B3LYP gives Rb2PtSe2 (No. 71) (+3.6% biaxial strain in the (100) plane) (remark: without LO-TO splitting) a maximum zone-center phonon frequency (no LO-TO splitting) of 200 cm-1.

HSE gives LaAuN (No. 129) (remark: without LO-TO splitting) a maximum zone-center phonon frequency (no LO-TO splitting) of 450 cm-1.

r2SCAN+D3(BJ) predicts that BiSb3P4Te4 (P1) (remark: without LO-TO splitting) has a maximum zone-center phonon frequency (no LO-TO splitting) of 415 cm-1.

r2SCAN+D3(BJ) predicts that Pt3TeS5 (Cm) (+3% uniaxial strain along [010], other dimensions held) (remark: without LO-TO splitting) has a maximum zone-center phonon frequency (no LO-TO splitting) of 355 cm-1.

GGA-PBEsol predicts that ordered In0.25Ga0.25Al0.5N (No. 166) (-3% uniaxial strain along [0001]) (remark: without LO-TO splitting) has a maximum zone-center phonon frequency (no LO-TO splitting) of 734 cm-1.

GGA-PBEsol predicts that TaSi3C4 (No. 156) (remark: without LO-TO splitting) has a maximum zone-center phonon frequency (no LO-TO splitting) of 836 cm-1.

r²SCAN predicts that KBiF4 (No. 123) (remark: without LO-TO splitting) has a maximum zone-center phonon frequency (no LO-TO splitting) of 374 cm-1.

HSE gives LiYPtSi (No. 216) (remark: without LO-TO splitting) a maximum zone-center phonon frequency (no LO-TO splitting) of 350 cm-1.

GGA-PBEsol gives ordered In0.6Ga0.4As0.2Sb0.8 (No. 44) (remark: without LO-TO splitting) a maximum zone-center phonon frequency (no LO-TO splitting) of 213 cm-1.

GGA-PBEsol predicts that zinc blende mercury telluride (-4.5% biaxial strain in the (001) plane) (remark: without LO-TO splitting) has a maximum zone-center phonon frequency (no LO-TO splitting) of 126 cm-1. Experiment gives HgTe (zinc blende, F-43m) a highest zone-centre phonon of 116 cm⁻¹ (film, 1.5 K, resonant Raman scattering).

r²SCAN predicts that Sc5In3N8 (R-3m) (remark: without LO-TO splitting) has a maximum zone-center phonon frequency (no LO-TO splitting) of 650 cm-1.

SevenNet-0 (machine-learned potential) gives cobalt monosilicide (No. 62) (-0.5% uniaxial strain along [010]) (remark: without LO-TO splitting) a maximum zone-center phonon frequency (no LO-TO splitting) of 401 cm-1. When unstrained CoSi (P213) is measured, the highest zone-centre phonon is 420 cm⁻¹ (single crystal, infrared reflectivity).

GGA-PBEsol predicts that LaScGa2 (P4/mmm) (+1% uniaxial strain along [001], other dimensions held) (remark: without LO-TO splitting) has a maximum zone-center phonon frequency (no LO-TO splitting) of 199 cm-1.

HSE predicts that ordered ZnS0.5Se0.5 (No. 122) (-1% biaxial strain in the (110) plane) (remark: without LO-TO splitting) has a maximum zone-center phonon frequency (no LO-TO splitting) of 314 cm-1.

PET-OMAD-S (machine-learned potential) gives AgAl2AsSe2 (No. 119) (remark: without LO-TO splitting) a maximum zone-center phonon frequency (no LO-TO splitting) of 387 cm-1.

r²SCAN gives CdZn5Te6 (R3m) (remark: without LO-TO splitting) a maximum zone-center phonon frequency (no LO-TO splitting) of 198 cm-1.

rVV10 gives tetradymite-type Bi2Te2Se (R-3m) (-3% uniaxial strain along [1-100]) (remark: without LO-TO splitting) a maximum zone-center phonon frequency (no LO-TO splitting) of 145 cm-1. Experiment gives Bi2Te2Se (R-3m) a highest zone-centre phonon of 155 cm⁻¹ (at 10 K, by Raman scattering, on a single crystal).

r²SCAN gives RhPd5 (P4/mmm) (-3% biaxial strain in the (100) plane, other dimensions held) (remark: without LO-TO splitting) a maximum zone-center phonon frequency (no LO-TO splitting) of 259 cm-1.

MACE-MPA-0 (machine-learned potential) gives Gd3GaO (No. 221) (-2.4% uniaxial strain along [001]) (remark: not the ground state; without LO-TO splitting) a maximum zone-center phonon frequency (no LO-TO splitting) of 389 cm-1.

r2SCAN+D3(BJ) gives Tl3Ga3SeS2Te3 (P1) (remark: without LO-TO splitting) a maximum zone-center phonon frequency (no LO-TO splitting) of 343 cm-1.

PET-OMAD-S (machine-learned potential) predicts that Na2CdGeTe2Se2 (C2) (on the lattice of Ag2CdGeTe2Se2) (remark: without LO-TO splitting) has a maximum zone-center phonon frequency (no LO-TO splitting) of 284 cm-1.

HSE predicts that WPd4 (No. 139) (remark: without LO-TO splitting) has a maximum zone-center phonon frequency (no LO-TO splitting) of 208 cm-1.

r²SCAN predicts that NbCuNi6 (Cmmm) (-3% biaxial strain in the (001) plane) (remark: without LO-TO splitting) has a maximum zone-center phonon frequency (no LO-TO splitting) of 307 cm-1.

HSE predicts that Cu2AgAu (No. 10) (on the lattice of Pd2AgAu) (remark: without LO-TO splitting) has a maximum zone-center phonon frequency (no LO-TO splitting) of 171 cm-1.